CaAlB3O7 (Cmme): calculated and measured properties

Density
- calculated, r²SCAN: 3.45 g/cm³
- calculated, r²SCANh: 3.47 g/cm³
- calculated, HSE06: 3.46 g/cm³
- lab: 3.44 g/cm³ (johachidolite, calculated from X-ray cell)
- lab: 3.37 g/cm³ (johachidolite)

Volume
- calculated, r²SCAN: 8.49 Å³/atom
- calculated, HSE06: 8.46 Å³/atom
- calculated, r²SCANh: 8.43 Å³/atom
- lab: 8.51 Å³/atom (diffraction)
- lab: 8.51 Å³/atom (diffraction)